| Compound | Space group | Case | Method | Remark | Result | experimental value |
|---|---|---|---|---|---|---|
| tetragonal InGaAl₂Sb₄ | No. 115 | - | LDA | without LO-TO splitting | highest optical phonon frequency at Γ 332 cm⁻¹ | - |
| hexagonal V₃CrB₈ | No. 191 | - | MACE-MPA-0 (machine-learned potential) | - | cell volume per atom 8 Å³/atom | - |
| hexagonal TiSe (titanium monoselenide) | No. 194 | - | MACE-MPA-0 (machine-learned potential) | - | cell volume per atom 17 Å³/atom | volume 17.06 Å³/atom (diffraction) |
| cubic MnCoPtAl | No. 216 | - | PBEsol | - | electronic DOS in a window of about ±0.2 eV centered on the Fermi energy 0.229 states/eV per atom; mean carrier speed at the Fermi energy 7.070 10⁵ m/s; electron spin polarization in an energy window around EF 84.82 %; modulus of rigidity (Hill average) 83.71 GPa; Young's modulus E in the Hill approximation 220.9 GPa; elastic modulus C11 264.6 GPa | - |
| BaCaBeSb2 | Cmc21 | at 1.5 GPa | PBEsol | - | cell volume per atom 28 Å³/atom | - |
| orthorhombic Ti₅Pd | No. 65 | - | r²SCAN | without LO-TO splitting | highest optical phonon frequency at Γ 277 cm⁻¹ | - |
| tetragonal SrLaS₂F | No. 129 | - | PET-MAD-S 1.6 (machine-learned potential) | doubtful: the cell is unstable against strain in DFT | incompressibility 56 GPa | - |
| cubic LiTiRuP | No. 216 | - | optPBE-vdW | - | electron band mass 0.70 m0 | - |
| tetragonal BaPdSnSi₂ | No. 107 | - | PBEsol | without LO-TO splitting | highest optical phonon frequency at Γ 274 cm⁻¹ | - |
| trigonal SbGa₃P₂As₂ | No. 156 | pressure: 4 GPa | PBEsol | - | electronic DOS in a window of about ±0.2 eV centered on the Fermi energy 0.302 states/eV per atom | - |
| tetragonal Hf₂MoCu | No. 123 | - | PBEsol | - | ΘD (elastic) 276.6 K | - |
| trigonal LiSrTlCl₆ | No. 149 | - | r²SCAN | - | hole eff. mass (directional harmonic avg.) 1.497 m0 | - |